Calculated properties

With MACE-MPA-0 (machine-learned potential), we obtain for tetragonal ordered Sc0.6Ga0.4N (No. 139) a volume per atom of 10.9 Å³ per atom. Calculations on CuSnO2 (P4mm) (at 2 GPa) with r2SCAN+rVV10 yield a volume per atom of 14.6 Å³ per atom. Calculations on anatase-type ZrO2 (I41/amd) with DFT (LDA) yield a volume per atom of 14.0 Å³ per atom. Experimentally, ZrO2 (P21/c) has a volume of 11.73 Å³/atom (298 K, diffraction). With MACE-MPA-0 (machine-learned potential), we obtain for tetragonal erbium cobalt silver boride ErCoAgB2 (No. 119) a volume per atom of 12.5 Å³ per atom. With PET-OMat-S (machine-learned potential), we obtain for B20 MnSi (P213) a volume per atom of 11.6 Å³ per atom. In the lab, it shows a volume of 11.84 Å³/atom (diffraction). With SevenNet-l3i5 (machine-learned potential), we obtain for monoclinic ordered In0.5Ga1.5O3 (No. 8) a volume per atom of 11.9 Å³ per atom. Calculations on trigonal ordered Sn0.2Si0.8C (No. 156) (-3.6% (0001) biaxial strain) with DFT-PBEsol yield a volume per atom of 10.8 Å³ per atom. With SevenNet-l3i5+D3(BJ) (machine-learned potential), we obtain for trigonal gallium aluminum nitride Ga2AlN3 (No. 156) (-0.75% (0001) biaxial strain) a volume per atom of 11.0 Å³ per atom. With DFT (LDA), we obtain for rhombohedral ordered Cd0.5Zn0.5Te (No. 160) a volume per atom of 30.4 Å³ per atom. With PBE+D3(BJ), we obtain for rhombohedral ordered Ge0.5Si0.5C (No. 160) (at a pressure of 1.5 GPa) a volume per atom of 11.8 Å³ per atom. With GFN1-xTB (tight binding), we obtain for NbWS3Se (P3m1) (-1% biaxial strain in the (0001) plane) a volume per atom of 16.8 Å³ per atom. With PET-OMat-S (machine-learned potential), we obtain for A15 trichromium silicide (-1% (110) biaxial strain) a volume per atom of 11.3 Å³ per atom. In the lab, unstrained Cr3Si (Pm-3n) shows a volume of 11.81 Å³/atom (diffraction). Calculations on tetragonal hafnium titanium carbide HfTi2C3 (No. 139) with MACE-MPA-0 (machine-learned potential) yield a volume per atom of 11.1 Å³ per atom. With DFT (LDA), we obtain for MnFe3 (C2/m) a volume per atom of 9.7 Å³ per atom. Calculations on tetragonal bismuth aluminum oxide BiAlO3 (No. 140) with DFT-PBE yield a volume per atom of 11.0 Å³ per atom. Calculations on hexagonal AlRbSiO4 (No. 173) (+1.5% axial strain in the [11-20] direction) with PET-OMAD-S+D3(BJ) (machine-learned potential) yield a volume per atom of 14.8 Å³ per atom. With rSCAN, we obtain for TaBSi2 (P3m1) a volume per atom of 13.7 Å³ per atom. With PET-MAD-S 1.6 (machine-learned potential), we obtain for delta1-molybdenum mononitride (+1% axial strain in the [1-100] direction) a volume per atom of 10.1 Å³ per atom. In experiments on unstrained MoN (P63mc), the volume is 10.01 Å³/atom (diffraction). Calculations on tetragonal Zr2CN (No. 123) with PET-OMat-S (machine-learned potential) yield a volume per atom of 12.6 Å³ per atom. Calculations on cubic ordered K1.5Rb0.5O (No. 224) (at a pressure of 4 GPa) with PET-OMat-S (machine-learned potential) yield a volume per atom of 21.2 Å³ per atom. Calculations on cubic cesium thallium bromide CsTlBr3 (No. 221) (-3% axial strain in the [110] direction) with PBE+D4 yield a volume per atom of 39.3 Å³ per atom. With EAM (force field), we obtain for tetragonal intermetallic AuCuAl4 (No. 97) (-1% axial strain in the [001] direction) a volume per atom of 17.2 Å³ per atom. Calculations on orthorhombic ordered In0.5Ga0.5As (No. 39) with DFT-r2SCAN yield a volume per atom of 25.5 Å³ per atom. Calculations on rhombohedral bismuth ruthenium lanthanum oxide BiRuLa2O6 (No. 146) (at a pressure of 5 GPa) with DFT-PBE yield a volume per atom of 14.3 Å³ per atom. Calculations on TiCo (Pm-3m) with DFT-PBE (remark: doubtful) yield a volume per atom of 13.1 Å³ per atom. With DFT (LDA), we obtain for Co (Fm-3m) a volume per atom of 10.0 Å³ per atom. Experimentally, it has a volume of 11.17 Å³/atom (diffraction). With PET-OMAD-S (machine-learned potential), we obtain for hexagonal ordered Hf0.5Ti0.5N (No. 187) a volume per atom of 10.3 Å³ per atom. Calculations on B2 TiRu (No. 221) with DFT-PBE yield a volume per atom of 14.6 Å³ per atom. Experiment gives TiRu (Pm-3m) a volume of 14.47 Å³/atom (diffraction). Calculations on cubic ordered NaBr0.75Cl0.25 (No. 221) (-1% (001) biaxial strain) with MACE-MPA-0 (machine-learned potential) yield a volume per atom of 26.2 Å³ per atom. Calculations on tetragonal In2NAs (No. 115) with DFT-PBE yield a volume per atom of 22.1 Å³ per atom. Calculations on hexagonal tungsten rhenium selenide WReSe4 (No. 187) with rev-vdW-DF2 yield a volume per atom of 20.4 Å³ per atom. With DFT-PBE, we obtain for trigonal tantalum molybdenum carbide Ta3Mo3C4 (No. 156) (+0.8% (0001) biaxial strain) a volume per atom of 12.5 Å³ per atom.